First-principles data

Calculations on ordered Cd0.75Zn0.25S (#8) (uniaxial strain ε = +2.4% along [100]) with optB88-vdW yield an orientationally averaged effective hole mass (harmonic average) of 0.358 m0, a strain energy of 2.200 meV atom⁻¹ and a uniaxial tensile stress (negative in compression) of 1.272 GPa.

Calculations on In4P3Cl3 (#2) (-2% (001) biaxial strain) with PBE+D3(BJ) yield a volume per atom of 23.8 Å³/atom.

Calculations on NbWS2Se2 (#187) with r2SCAN meta-GGA yield a near-Fermi-level density of states (DOS, window half-width ≈ 0.2 eV) of 0.433 states/eV per atom.

With DFT (PBEsol), we obtain for AuIn3 (#12) (-1.5% (001) biaxial strain) a near-Fermi-level density of states (DOS, window half-width ≈ 0.2 eV) of 0.397 states/eV per atom and an average of the two in-plane principal stresses (tension taken as positive) of -0.743 GPa.

With DFT (PBE), we obtain for diamond cubic Sn (remark: doubtful) a near-Fermi-level density of states (DOS, window half-width ≈ 0.2 eV) of 0.055 states/eV per atom.

With DFT (PBEsol), we obtain for In4NPAs2 (#111) (external pressure of 2 GPa) an a of 5.693 angstrom, a lattice parameter c of 5.715 angstrom, a volumetric mass density of 5.864 g/cm³, an average distance from each atom to its closest neighbor of 2.349 angstrom, a d_min(P–first shell) of 2.526 angstrom and a maximum first-shell P–neighbour separation r_max of 2.526 angstrom.

Calculations on ordered Al2Se1.5Te1.5 (#10) (-1% (001) biaxial strain) with DFT-LDA yield a calculated band gap E_g of 0.00 eV.

Calculations on L10 FeNi (P4/mmm) with EAM (force field) yield a volume per atom of 10.3 Å³/atom. As measured, FeNi (P4/mmm) has a volume of 11.49 Å³/atom (diffraction).

Calculations on Sr2HfRuO6 (#12) with DFT (PBE) yield a volume per atom of 13.2 Å³/atom.

With r2SCAN meta-GGA, we obtain for In5Al2P2As5 (#160) (uniaxial strain ε = +1% along [0001]) a calculated band gap E_g of 0.65 eV.

With DFT-LDA, we obtain for MgHgZnTe3 (#44) (uniaxial strain ε = -1% along [010]) a calculated min. direct gap of 0.659 eV.

With PET-OMat-S (machine-learned potential), we obtain for In2GaAs3 (P3m1) (on the lattice of In2GaP3) (remark: without LO-TO splitting) a highest-frequency Γ mode without LO–TO splitting of 272 cm^-1.

With DFT (PBEsol), we obtain for InAl6P2Sb5 (#160) a heat of formation of -0.15 eV per atom.

With DFT (PBE), we obtain for YNi2CAs (#63) a heat of formation of -0.43 eV per atom.

Calculations on In2GaAlS6 (#8) with DFT (PBEsol) yield a d_min(In–first shell) of 2.485 angstrom and a maximum first-shell In–neighbour separation r_max of 2.957 angstrom.

With DFT-LDA, we obtain for Pt2AuAg (#10) (shear strain of +3.6% between the [010] and [001] directions) a near-Fermi-level density of states (DOS, window half-width ≈ 0.2 eV) of 0.476 states/eV per atom, a strain energy of 3.292 meV atom⁻¹ and a shearing stress (τ) of 1.864 GPa.

Calculations on ordered In0.8Ga0.2P (#44) (uniaxial strain ε = -3.6% along [001]) with DFT (PBEsol) yield an electron band mass of 0.06 m0.

Calculations on RuWMo2 (#225) with DFT (PBE) yield a C44 of 102.5 GPa, a polarization-averaged intraband plasma energy of 7.101 eV, a direction-averaged ρλ of 5.095 10⁻¹⁶ Ω m², a Hill-averaged Poisson ratio of 0.358, a longitudinal sound speed in the polycrystalline material of 5.518 km s⁻¹ and a speed of sound (shear waves, polycrystal) of 2.598 km s⁻¹.

With rev-vdW-DF2, we obtain for orthorhombic perovskite SrZrO3 (#62) (uniaxial strain ε = +0.75% along [010]) a strain energy of 0.555 meV atom⁻¹ and a uniaxial tensile stress (negative in compression) of 1.781 GPa.

Calculations on ordered Sn0.25Ge0.75Se2 (#81) with PET-MAD-S 1.6 (machine-learned potential) yield a volume per atom of 28.9 Å³/atom.

With DFT (PBEsol), we obtain for WC (#63) (-3.6% [100] uniaxial strain, lateral dimensions fixed) a calculated band gap E_g of 0.00 eV. Experiment gives unstrained WC (P-6m2) a band gap of 0 eV (a metal, no gap).

With AM05, we obtain for MnZnSe2 (#156) a maximum local spin moment of 4.643 μB.

Calculations on ScBi (Fm-3m) with r2SCAN meta-GGA yield a volume per atom of 27.3 Å³/atom.

Calculations on SnGe3 (P63mc) (+1.5% uniaxial strain along [0001]) with r2SCAN meta-GGA yield a near-Fermi-level density of states (DOS, window half-width ≈ 0.2 eV) of 0.038 states/eV per atom, a strain energy of 2.158 meV atom⁻¹ and a uniaxial tensile stress (negative in compression) of 1.924 GPa.